First-principles data

crystal, space group, system, functional, result, lab value
orthorhombic Ga₄P₂AsSb, No. 38, -, PET-OMat-S (machine-learned potential), elastic Debye temperature 327.6 K, -
cubic YCd₃, No. 225, at 3 GPa, DFT (PBEsol), volume 20.9 Å³ per atom, YCd3 (Fm-3m) at ambient pressure: volume = 25.45 Å³/atom (diffraction)